First-principles data

Q: What does MACE-MPA-0 (machine-learned potential) give for Sn2SiGe3Se12 (space group P1, No. 1)?
A: The formation energy is -0.3 eV per atom.

Q: What does rev-vdW-DF2 give for Ni5AlSe2 (space group I4/mmm) (+1.5% biaxial strain in the (001) plane)?
A: The density of states within about 0.2 eV of the Fermi level is 0.599 states/eV per atom, the energy relative to the unstrained cell is 2.775 meV/atom and the mean in-plane stress, positive in tension is 1.956 GPa.

Q: What does DFT-r2SCAN give for HgZn2Co3Zr3 (space group Amm2, No. 38) (Pm order with 50% unlike pairs)?
A: The density of states within about 0.4 eV of the Fermi level is 0.699 states/eV per atom, the spin polarisation near the Fermi level is -10.46 %, the largest spin moment on one atom is 1.607 μB and the energy relative to the Amm2 order with 33% unlike pairs is -22.93 meV/atom.

Task: estimate the rSCAN result for Ga2GeN (space group P63/mmc, No. 194) (at 6 GPa).
Answer: density of states within about 0.2 eV of the Fermi level 0.296 states/eV per atom

Task: estimate the SevenNet-0 (machine-learned potential) result for Al8W (space group I4/mmm, No. 139) (remark: doubtful: it relaxed to a cell whose proportions differ from the given one's by over 8%).
Answer: formation energy -0.1 eV per atom

Q: What does rVV10 give for C5H5NTe3 (space group P-1, No. 2) (at 1.5 GPa)?
A: The volume is 14 Å³ per atom.

Task: estimate the DFT-PBEsol result for TlAgRb2F6 (space group Fm-3m, No. 225).
Answer: calculated smallest direct gap 0.232 eV

Q: What does SCAN give for Al2Pd2La (space group P4/nmm, No. 129)?
A: The density of states within about 0.2 eV of the Fermi level is 0.682 states/eV per atom.

Task: estimate the r²SCAN+SOC result for GaPdHf (space group P-62m, No. 189).
Answer: volume 17 Å³ per atom
Experimentally, GaPdHf (P-62c) has a volume of 16.99 Å³/atom (293 K, diffraction).

Task: estimate the DFT-PBEsol result for CuPd7 (space group Fm-3m, No. 225).
Answer: calculated band gap 0.0 eV

Task: estimate the DFT (LDA) result for Hf4WN4 (space group I4/m) (+1.2% biaxial strain in the (100) plane).
Answer: density of states within about 0.2 eV of the Fermi level 0.191 states/eV per atom

Q: What does DFT-PBEsol give for FeNiSb2O8 (space group Cmmm, No. 65)?
A: The volume is 10 Å³ per atom.